Simulation summary

crystal; symmetry; case; functional; result; expt.
YAg; Cmcm; -; HSE06; calculated electronic band gap 0.0 eV; YAg (B2 (CsCl type), Pm-3m): band gap = 0 eV (a metal, no gap)
WCoS2Se2; P-3m1, no. 164; -; TM; calculated electronic band gap 0.0 eV; -
CoTa2; I4/mcm, no. 140; +3% uniaxial strain parallel to [110]; EAM (force field); atomic volume 16 A^3/atom; unstrained CoTa2 (I4/mcm): volume = 15.49 Å³/atom (diffraction)
AlFeMn2Ta2; Cmcm, no. 63; -; HSE06; calculated electronic band gap 0.0 eV; -
P2OS2; C2/m, no. 12; -; r2SCAN+D3(BJ); atomic volume 17 A^3/atom; -
Ca3GeO5; P-43m, no. 215; -; MACE-MPA-0 (machine-learned potential); compression modulus 96 GPa; -
IrTaTi2; Ama2, no. 40; -; SevenNet-0 (machine-learned potential); E_f -0.6 eV per atom; -
ordered Ta0.2Nb0.8N; R-3m, no. 166; at a pressure of 6 GPa; r2SCAN; electronic DOS in a window of about ±0.2 eV centered on the Fermi energy 0.445 states/eV per atom; -